Simulation summary

α-titanium (P6_3/mmc, No. 194), under biaxial strain of +0.8% in the (0001) plane by PET-MAD-S 1.6 (machine-learned potential) → cell volume per atom 18 Å³/atom [experimental value: unstrained Ti (P63/mmc): volume = 17.64 Å³/atom (diffraction)]
B2AsSb (P-4m2, No. 115) by DFT-PBEsol → min. optical phonon freq. at Γ (imag. as negative) 153.5 cm^-1, direction-averaged lattice contribution to the thermal conductivity at 300 K 290.1 W m⁻¹ K⁻¹, phonon thermal conductivity κ_ph in the plane normal to c at 300 K 335.1 W m⁻¹ K⁻¹, c-axis κ_lat at 300 K 200.2 W m⁻¹ K⁻¹, Tr(κ_L)/3 at 300 K with zero isotopic mass variance 379.4 W m⁻¹ K⁻¹
TaVWC2 (R3m, No. 160) by DFT-PBEsol → in-plane ρ_0 × λ (⊥ c) 8.903 10⁻¹⁶ Ω m², c-axis resistivity–mean free path product 6.447 10⁻¹⁶ Ω m², ν (Hill average) 0.280, longitudinal sound speed in the polycrystalline material 6.275 km/s, v_t (polycrystal) 3.470 km/s, Debye characteristic temperature from elastic data 513.6 K
cesium auride (Pm-3m, No. 221) by DFT (LDA) → cell volume per atom 33 Å³/atom [experimental value: volume = 38.71 Å³/atom (diffraction)]
4H-silver, P = 5 GPa by DFT-PBEsol → lattice constant a 2.835 angstrom, unit-cell edge length c 9.232 angstrom, crystal density 11.15 g/cm3, average distance from each atom to its closest neighbor 2.829 angstrom, shortest Ag–neighbor distance in the first coordination shell 2.829 angstrom, longest center-to-vertex distance in the Ag coordination polyhedron 2.835 angstrom [experimental value: Ag (P63/mmc) at ambient pressure: a = 2.886, c = 10 Å (diffraction); Ag (phase not stated) at ambient pressure: density = 10.5 g/cm³ (293 K, cubic)]
rhombohedral antimony (R-3m, No. 166), P = 0.5 GPa by DFT-PBEsol → lattice constant a 4.314 angstrom, unit-cell edge length c 10.97 angstrom, crystal density 6.862 g/cm3, average distance from each atom to its closest neighbor 2.930 angstrom, shortest Sb–neighbor distance in the first coordination shell 2.930 angstrom, longest center-to-vertex distance in the Sb coordination polyhedron 3.267 angstrom [experimental value: Sb (arsenic structure, R-3m) at ambient pressure: a = 4.31, c = 11.279 Å (299 K, X-ray diffraction); Sb (α, R-3m) at ambient pressure: density = 6684 kg/m³, or 6.684 g/cm³ (293 K)]
TiWRuIr (P4mm, No. 99) by DFT (r2SCAN) → density of states within about 0.2 eV of the Fermi energy 0.878 states/eV per atom, average Fermi velocity 3.028 10⁵ m/s, directionally averaged bare plasma frequency 4.432 eV, bare in-plane plasma frequency ω_p,ab 5.156 eV, bare c-axis plasma frequency ω_p,c 2.402 eV, direction-averaged resistivity scaling figure of merit (ρ_0λ) 9.942 10⁻¹⁶ Ω m²
Ta2Re3 (R-3m, No. 166) by DFT-PBE → density of states within about 0.2 eV of the Fermi energy 0.624 states/eV per atom